First-principles data

compound  symmetry  case  functional  remark  result  experiment
GaBP₂  #160  -  HSE06@PBE  -  theoretical bandgap energy 1.17 eV  -
zinc-blende InP  F-43m  -  PBEsol  without LO-TO splitting  highest-frequency Γ mode without LO–TO splitting 296 cm^-1  highest zone-centre phonon = 308.2 cm⁻¹ (zincblende, 4.2 K, quoted from earlier work)
Pt2Si  I4/mmm  -  SevenNet-0 (machine-learned potential)  doubtful; without LO-TO splitting  highest-frequency Γ mode without LO–TO splitting 293 cm^-1  -
MgCdSn₂O₆  #146  +1.5% uniaxial strain along [0001]  r2SCAN  -  average electron effective mass 0.26 mₑ  -
FeTeSe  #31  -  MACE-MPA-0 (machine-learned potential)  -  ΔH_f -0.24 eV atom⁻¹  -
Pb₂HfTiO₆  #225  -  SevenNet-0 (machine-learned potential)  -  polycrystalline longitudinal sound velocity 5.194 km/s; polycrystalline transverse sound velocity 2.517 km/s; elastic Debye temperature θ_D 354.6 K  -
KAgO  #160  -  MACE-MPA-0 (machine-learned potential)  without LO-TO splitting  highest-frequency Γ mode without LO–TO splitting 303 cm^-1  -
PbHfCO  P3m1  -  rev-vdW-DF2  -  V/N 18.6 Å^3/atom  -
Ba₂GaTaO₆  #225  -  MACE-MPA-0 (machine-learned potential)  -  ΔH_f -2.86 eV atom⁻¹  -
CuInSn  #156  -  PET-OMat-S (machine-learned potential)  without LO-TO splitting  highest-frequency Γ mode without LO–TO splitting 165 cm^-1  -
Li₃Sn₂Bi₂  #12  -  PBEsol  -  ρ 6.929 g cm⁻³; nearest-neighbor distance averaged over all atoms 2.831 Å; lattice parameter a 12.69 Å; unit-cell edge length b 4.628 Å; unit-cell parameter c 5.804 Å; conventional unit-cell parameter β 108.1 degrees  -
SnS2  Fd-3m  -  PET-OMat-S (machine-learned potential)  -  min. optical phonon freq. at Γ (imag. as negative) 65.72 cm^-1  -
Mn₃Co₂O₅  #166  -0.75% biaxial strain in the (11-20) plane  CHGNet 0.3.0 (machine-learned potential)  -  V/N 10.7 Å^3/atom  -
ramsdellite MnO2  Pnma  +3% biaxial strain in the (001) plane  PBE+U  -  highest spin magnetic moment among all atomic sites 2.953 μB  unstrained MnO2 (rutile, P42/mnm): ordered moment = 2.34 μB (for Mn, neutron scattering)
Sr₂HfRuO₆  #127  -1% biaxial strain in the (001) plane  LDA  -  V/N 12.1 Å^3/atom  -
Ge₅Si₃  #156  -1% uniaxial strain along [11-20]  PBE  -  average transverse strain 0.181 %  -